DFT results

* B2 RhAl (Pm-3m): LDA electronic density of states near the Fermi level (within about 0.2 eV) 0.265 states/eV per atom, mean magnitude of the group velocity on the Fermi surface 5.736 10⁵ m/s, VRH shear modulus G 99.18 GPa, Young's modulus E in the Hill approximation 258.9 GPa, C11 322.5 GPa, C12 171.1 GPa
* W2AlN (P63/mmc): r2SCAN electronic density of states near the Fermi level (within about 0.2 eV) 0.449 states/eV per atom
* VGe2Sb (R3m): PBE+SOC electronic density of states near the Fermi level (within about 0.2 eV) 0.745 states/eV per atom, mean magnitude of the group velocity on the Fermi surface 2.484 10⁵ m/s
* TiMo7 (C2/m): r2SCAN electronic density of states near the Fermi level (within about 0.2 eV) 0.470 states/eV per atom
* SiSn (I-4m2): WC electronic density of states near the Fermi level (within about 0.2 eV) 0.400 states/eV per atom, mean magnitude of the group velocity on the Fermi surface 12.51 10⁵ m/s
* rock-salt lanthanum monotelluride (Fm-3m): PBEsol+SOC electronic density of states near the Fermi level (within about 0.2 eV) 0.732 states/eV per atom, mean magnitude of the group velocity on the Fermi surface 6.035 10⁵ m/s
* Si5C3Ge2 (I-4m2), +3.6% uniaxial deformation along [001]: PBE electronic density of states near the Fermi level (within about 0.2 eV) 0.239 states/eV per atom, applied uniaxial stress (σ > 0 for tension) 5.275 GPa
* Ti2NbN3 (P-3m1), +1.5% axial strain along [0001] at fixed cross-section: LDA (VWN) electronic density of states near the Fermi level (within about 0.2 eV) 0.459 states/eV per atom
* PtTiSi (F-43m): revPBE (remark: doubtful) electronic density of states near the Fermi level (within about 0.2 eV) 0.959 states/eV per atom
* Ni2InSb (Pmn21): PBE electronic density of states near the Fermi level (within about 0.2 eV) 0.382 states/eV per atom
* Ge2SbGaTe5 (P3m1), under biaxial strain of +0.5% in the (0001) plane: r2SCAN electronic density of states near the Fermi level (within about 0.2 eV) 0.228 states/eV per atom
* TiHfC2 (P4/mmm): r2SCAN electronic density of states near the Fermi level (within about 0.2 eV) 0.124 states/eV per atom
* Ti4Si3Ge (P2/m), under biaxial strain of +2% in the (100) plane: WC electronic density of states near the Fermi level (within about 0.2 eV) 0.542 states/eV per atom
* GeSi4C5 (Cm): PBEsol electronic density of states near the Fermi level (within about 0.2 eV) 0.099 states/eV per atom
* bunsenite (nickel monoxide), under biaxial strain of -0.75% in the (001) plane: LDA (VWN) (remark: not the ground state) electronic density of states near the Fermi level (within about 0.2 eV) 0.946 states/eV per atom, mean magnitude of the group velocity on the Fermi surface 4.127 10⁵ m/s, maximum site-projected spin moment 0.000 μ_B [measured: unstrained NiO (Fm-3m): ordered moment 1.81 μB (for Ni, neutron diffraction)]
* SmO (Fm-3m): PBEsol electronic density of states near the Fermi level (within about 0.2 eV) 3.677 states/eV per atom, mean magnitude of the group velocity on the Fermi surface 0.557 10⁵ m/s, spin polarization near EF 95.96 %, maximum site-projected spin moment 5.630 μ_B
* YLi3 (Fm-3m): WC electronic density of states near the Fermi level (within about 0.2 eV) 1.211 states/eV per atom, mean magnitude of the group velocity on the Fermi surface 2.753 10⁵ m/s
* FeCrSiGe (P21), +1% biaxial strain in (100), no Poisson relaxation: PBEsol electronic density of states near the Fermi level (within about 0.2 eV) 0.854 states/eV per atom, spin polarization near EF -18.19 %, maximum site-projected spin moment 0.801 μ_B, mean in-plane normal stress in the tension-positive convention 4.405 GPa
* Mo3ScN (Pm-3m), at 1.5 GPa: PBE electronic density of states near the Fermi level (within about 0.2 eV) 0.988 states/eV per atom
* bcc tantalum metal: PBE electronic density of states near the Fermi level (within about 0.2 eV) 1.351 states/eV per atom, mean magnitude of the group velocity on the Fermi surface 5.886 10⁵ m/s, VRH shear modulus G 65.44 GPa, Young's modulus E in the Hill approximation 176.6 GPa, C11 264.0 GPa, C12 160.7 GPa [measured: shear modulus 69 GPa (annealed), Young's modulus 186 GPa (body-centered cubic, 298 K), C11 266 GPa (single crystal, 298 K, ultrasonic pulse superposition), C12 161 GPa (bcc)]
* nickel monosilicide (NiSi) (Pmmn): LDA electronic density of states near the Fermi level (within about 0.2 eV) 0.287 states/eV per atom, mean magnitude of the group velocity on the Fermi surface 5.789 10⁵ m/s
* Nb2CAs MAX phase, under biaxial strain of -1.5% in the (0001) plane: LDA electronic density of states near the Fermi level (within about 0.2 eV) 0.382 states/eV per atom
* nickel (Ni) (Fm-3m), initial structure: fcc: LDA electronic density of states near the Fermi level (within about 0.2 eV) 1.585 states/eV per atom, mean magnitude of the group velocity on the Fermi surface 3.007 10⁵ m/s, spin polarization near EF -79.73 %, VRH shear modulus G 113.9 GPa, Young's modulus E in the Hill approximation 298.0 GPa, C11 353.4 GPa [measured: shear modulus 76 GPa (typical value), Young's modulus 207 GPa, C11 247 GPa (cubic, single crystal, 298 K)]
* fcc copper: r2SCAN electronic density of states near the Fermi level (within about 0.2 eV) 0.283 states/eV per atom, mean magnitude of the group velocity on the Fermi surface 11.54 10⁵ m/s, VRH shear modulus G 57.36 GPa, Young's modulus E in the Hill approximation 154.1 GPa, C11 201.2 GPa, C12 144.8 GPa [measured: shear modulus 48 GPa (polycrystal, 293 K), Young's modulus 125 GPa (fcc, 298 K), C11 167 GPa (fcc, 300 K, electromagnetic acoustic resonance), C12 122.1 GPa (fcc)]
* SnGe6Si (R3m), +2% biaxial strain in the (11-20) plane, other dimensions held: GFN1-xTB (tight binding) electronic density of states near the Fermi level (within about 0.2 eV) 0.047 states/eV per atom, elastic strain energy 9.293 meV per atom, mean in-plane normal stress in the tension-positive convention 2.829 GPa
* TaTiRe2 (P2/m): r2SCAN electronic density of states near the Fermi level (within about 0.2 eV) 0.483 states/eV per atom
* W3Nb2 (Fmmm): PBE electronic density of states near the Fermi level (within about 0.2 eV) 0.546 states/eV per atom
* copper gallium oxide (CuGaO2) (I4mm), at 4 GPa: r2SCAN+D3(BJ)-ATM (remark: doubtful: the average over energy may be far from the value at the Fermi level itself, and can even change the other way) electronic density of states near the Fermi level (within about 0.2 eV) 0.425 states/eV per atom
* LaZnSbSe (P4/nmm): LDA (VWN) (remark: doubtful) electronic density of states near the Fermi level (within about 0.2 eV) 0.191 states/eV per atom
* Heusler MnCo2Si (Fm-3m): LDA electronic density of states near the Fermi level (within about 0.2 eV) 0.359 states/eV per atom, mean magnitude of the group velocity on the Fermi surface 4.499 10⁵ m/s, spin polarization near EF 66.52 %, maximum site-projected spin moment 2.800 μ_B [measured: ordered moment 3.57 μB (Heusler, for Mn)]
* Au3In2Sn3 (Pm), -3.6% biaxial strain in (010), no Poisson relaxation: PBE (remark: doubtful) electronic density of states near the Fermi level (within about 0.2 eV) 0.459 states/eV per atom
* RhCu (Pmma): r2SCAN electronic density of states near the Fermi level (within about 0.2 eV) 0.861 states/eV per atom, mean magnitude of the group velocity on the Fermi surface 3.553 10⁵ m/s, spin polarization near EF -45.43 %, maximum site-projected spin moment 0.869 μ_B